Cu$_{2}$Cr$_{3}$TaS$_{8}$ (space group No. 166), parallel spin configuration by TM → net magnetization 0.62 μ_B/atom
Ag$_{2}$HfS$_{2}$Se (space group No. 12), under uniaxial strain of -1% in the [010] direction by HSE06 hybrid DFT → computed electronic band gap 1.90 eV
Nb$_{5}$Ga$_{2}$C$_{3}$ (space group No. 166) by MACE-MPA-0 (machine-learned potential) → formation enthalpy -0.57 eV atom⁻¹
Zr$_{7}$Mo (space group No. 123) by SevenNet-0 (machine-learned potential) → G$_{Hill}$ 4.27 GPa, Hill-averaged Young's modulus 12.62 GPa, elastic modulus C$_{11}$ 123.0 GPa, elastic modulus C$_{12}$ 92.16 GPa, elastic modulus C$_{13}$ 83.17 GPa, elastic modulus C$_{33}$ 82.25 GPa
Mg6MnAs2 (space group P-62m) by PBEsol+SOC → net magnetization 0.40 μ_B/atom
MoPt$_{3}$ (space group No. 221) by PBEsol+SOC → electronic density of states near the Fermi level (within about 0.2 eV) 1.187 states/eV per atom, largest on-site spin moment 1.107 μ_B, highest atom-resolved orbital moment m$_{L}$ in absolute value 0.031 μ_B
RuAgCu$_{2}$ (space group No. 10) by MACE-MPA-0 (machine-learned potential) → lowest zone-center optical phonon frequency (negative if imaginary) 53.70 cm⁻¹
PdInSb$_{4}$ (space group No. 123) by DFT (PBEsol) → computed electronic band gap 0.00 eV
BaSrLaTaO$_{6}$ (space group No. 8) by rMS-RPBEl → median optical transition energy 8.272 eV
TaW$_{6}$Ru (space group No. 123) by r2SCAN meta-GGA → bulk modulus B$_{0}$ 303 GPa
Mn$_{3}$WO$_{6}$ (space group No. 148) by r2SCAN+rVV10 (remark: not the ground state) → optical absorption threshold at 10 per micron 1.387 eV, reflectance R at λ = 589 nm 22.02 %, refractive index at a wavelength of 589 nm 2.087, extinction coefficient k at 589 nm 1.085, refractive index at a wavelength of 193 nm 2.102, extinction coefficient k at 193 nm 0.947
WAlO$_{4}$ (space group No. 12), +1.2% biaxial strain parallel to (001) by HSE06 hybrid DFT → lattice parameter a 9.215 Å, unit-cell edge length b 5.783 Å, lattice constant c 4.504 Å, density 7.612 g cm⁻³, average nearest-neighbor distance ⟨d$_{NN}$⟩ 1.902 Å, distance from aluminum to the closest atom in its first coordination shell 1.889 Å; vs experiment: WAlO4 (C2/m): a = 9.069, b = 5.705, c = 4.541 Å (X-ray diffraction, on the paper's own axes); unstrained WAlO4 (C2/m): density 7.69 g/cm³ (single crystal)
BeMg$_{2}$Te$_{2}$Se (space group No. 8) by PET-MAD-S 1.6 (machine-learned potential) → G$_{Hill}$ 17.54 GPa, Hill-averaged Young's modulus 46.22 GPa, ν$_{H}$ 0.318, polycrystalline longitudinal sound velocity 4.086 km s⁻¹, polycrystalline transverse sound velocity 2.111 km s⁻¹, θ$_{D}$^el 232.9 K
LaGaTeSe (space group No. 6) by PET-MAD-S 1.6 (machine-learned potential) → formation enthalpy -1.40 eV atom⁻¹
Ti8GaN4 (space group I4/m) by r2SCAN meta-GGA → lattice parameter a 10.37 Å, lattice constant c 3.021 Å, density 5.205 g cm⁻³, average nearest-neighbor distance ⟨d$_{NN}$⟩ 2.109 Å
ScMn$_{2}$B$_{6}$ (space group No. 71), spin-unpolarized by r2SCAN meta-GGA → lattice parameter a 3.000 Å, unit-cell edge length b 6.160 Å, lattice constant c 8.240 Å, density 4.791 g cm⁻³, average nearest-neighbor distance ⟨d$_{NN}$⟩ 1.875 Å
ZrMn$_{2}$Pd$_{9}$ (space group No. 123), under uniaxial strain of -1.2% in the [100] direction by PET-OMat-S (machine-learned potential) → ΔE vs. the undeformed cell 0.645 meV atom⁻¹, tension-positive uniaxial stress -1.103 GPa
Pb$_{2}$HgSTe$_{2}$ (space group No. 139) by DFT-LDA → computed electronic band gap 0.00 eV
GdSn$_{3}$ (space group No. 123), under uniaxial strain of -0.5% in the [110] direction by DFT (PBEsol) → net magnetization 0.00 μ_B/atom
TaSn2 (space group Fddd) by PET-OMAD-S (machine-learned potential) → atomic volume 21.8 Å³ per atom; vs experiment: volume 22.04 Å³/atom (diffraction)
Ta$_{6}$W$_{5}$Nb (space group No. 71) by r2SCAN meta-GGA → lattice parameter a 4.582 Å, unit-cell edge length b 6.473 Å, lattice constant c 13.74 Å, density 17.10 g cm⁻³, average nearest-neighbor distance ⟨d$_{NN}$⟩ 2.791 Å, distance from niobium to the closest atom in its first coordination shell 2.817 Å
ZrIrAl (space group P-62m) by SevenNet-l3i5 (machine-learned potential) (remark: without LO-TO splitting) → highest optical phonon frequency at Γ 293 cm⁻¹
La$_{2}$GeBr$_{2}$ (space group No. 164), strained +3.38% in shear between [1$\bar{1}$00] and [11$\bar{2}$0] by HSE06+D3 → computed electronic band gap 0.61 eV
Ta$_{4}$C$_{3}$P (space group No. 166) by optPBE-vdW → electronic density of states near the Fermi level (within about 0.2 eV) 0.404 states/eV per atom
Ba3Zn2Pb2Ge2 (space group Cm) by BEEF-vdW → electronic density of states near the Fermi level (within about 0.2 eV) 0.219 states/eV per atom
Sr$_{2}$ZrPt$_{3}$Sb$_{4}$ (space group No. 115), +1.2% biaxial strain parallel to (001) by DFT (PBEsol) → atomic volume 24.1 Å³ per atom
Fe5Sn (space group P-3m1) by DFT (PBEsol) → net magnetization 1.86 μ_B/atom
BaPbSn2O6 (space group Pmm2), -1.5% biaxial strain in the (010) plane by r2SCAN meta-GGA → computed electronic band gap 2.04 eV
FePt$_{4}$Zn (space group No. 123) by DFT-LDA → net magnetization 0.56 μ_B/atom
Y$_{4}$Zn$_{2}$Al (space group No. 166) by HSE06 hybrid DFT → elastic modulus C$_{33}$ 91.99 GPa, elastic modulus C$_{44}$ 26.90 GPa, ν$_{H}$ 0.275, polycrystalline longitudinal sound velocity 4.172 km s⁻¹, polycrystalline transverse sound velocity 2.323 km s⁻¹, θ$_{D}$^el 261.3 K
Ba$_{2}$GaO$_{3}$Br (space group No. 129) by DFT (PBEsol) → atomic volume 18.3 Å³ per atom
Fe2O3 (space group Ia-3) by DFT (PBEsol) (remark: doubtful; without LO-TO splitting) → highest optical phonon frequency at Γ 584 cm⁻¹; vs experiment: highest zone-centre phonon 635 cm⁻¹ (powder, Raman)